Simulation summary

[SevenNet-0 (machine-learned potential)] Mn2FePd9 in P4/mmm: bulk modulus K = 106 GPa
[MACE-MPA-0 (machine-learned potential)] Ta2VN3 in P-6: bulk modulus K = 244 GPa
[GGA-PBEsol] copper in #225: bulk modulus K = 170 GPa [experiment: bulk modulus 137 GPa (300 K)]
[revPBE+D3(BJ)] elemental sulfur in #221: bulk modulus K = 97 GPa [experiment: S (orthorhombic, Fddd): bulk modulus 7.7 GPa]
[GFN1-xTB (tight binding)] delta-titanium(III) nitride: bulk modulus K = 236 GPa [experiment: bulk modulus 277 GPa]
[GGA-PBEsol] rock salt scandium(III) nitride in #225: bulk modulus K = 215 GPa [experiment: bulk modulus 221 GPa (powder, synchrotron XRD in a diamond anvil cell to 53.9 GPa)]
[r²SCAN] Al3As2Sb in #119: bulk modulus K = 69 GPa
[PET-OMat-S (machine-learned potential)] CaZrNi10 in #191: bulk modulus K = 154 GPa
[PET-MAD-S 1.6 (machine-learned potential)] BaCdF4 in R-3m: bulk modulus K = 76 GPa
[MACE-MPA-0 (machine-learned potential)] LiLaZrTiO6 in #10: bulk modulus K = 164 GPa
[SevenNet-0 (machine-learned potential)] Li2NbOsSe6 in R3: bulk modulus K = 46 GPa
[PET-MAD-S 1.6+D3(BJ) (machine-learned potential)] Ge3Si3N8 in #166: bulk modulus K = 275 GPa
[PET-OMat-S (machine-learned potential)] CoNiCu2 in #25: bulk modulus K = 171 GPa
[PBEsol+D3(BJ)] NaLiSiH6 in #216: bulk modulus K = 37 GPa
[GGA-PBE] CdHgSe2 in #160: bulk modulus K = 44 GPa
[EAM (force field)] FeCo9 in #38: bulk modulus K = 182 GPa
[LDA] Ta in Im-3m: bulk modulus K = 218 GPa [experiment: bulk modulus 200 GPa (298 K, isothermal)]
[PET-OMAD-S (machine-learned potential)] Ta3VC4 in P21/m: bulk modulus K = 293 GPa
[SevenNet-0 (machine-learned potential)] Cd4S2SeTe in Cm: bulk modulus K = 42 GPa
[LDA] platinum disulphide in #205: bulk modulus K = 161 GPa
[MACE-MPA-0 (machine-learned potential)] MnTiO4 in #65 (remark: not the ground state): bulk modulus K = 194 GPa
[PET-OMat-S (machine-learned potential)] TaWO5 in #38: bulk modulus K = 199 GPa
[MACE-MPA-0+D3(BJ) (machine-learned potential)] Sr3O2Se in P-3m1: bulk modulus K = 63 GPa
[PET-MAD-S 1.6 (machine-learned potential)] Y3SiF5 in P-62m: bulk modulus K = 61 GPa
[PET-MAD-S 1.6 (machine-learned potential)] Zn10SSe8Te in #8: bulk modulus K = 60 GPa
[PET-MAD-S 1.6 (machine-learned potential)] Cd2Zn2Se3Te in #25: bulk modulus K = 50 GPa
[PET-OMat-S (machine-learned potential)] BaSrMo2O6 in #123: bulk modulus K = 151 GPa
[PET-OMat-S+D3(BJ) (machine-learned potential)] HfSiC2 in #160: bulk modulus K = 167 GPa
[PET-OMat-S (machine-learned potential)] Al2AsSb in #156: bulk modulus K = 56 GPa
[PET-OMat-S (machine-learned potential)] rutile magnesium difluoride, lattice fixed to that of CoF2: bulk modulus K = 69 GPa [experiment: unstrained MgF2 (rutile, P42/mnm): bulk modulus 99.63 GPa (single crystal, 298 K, isothermal, Hill average from single-crystal constants, ultrasonic pulse)]
[GFN1-xTB (tight binding)] B3 aluminium arsenide: bulk modulus K = 67 GPa [experiment: bulk modulus 77 GPa (zincblende)]
[PET-MAD-S 1.6 (machine-learned potential)] ScYAlN3 in P3m1: bulk modulus K = 189 GPa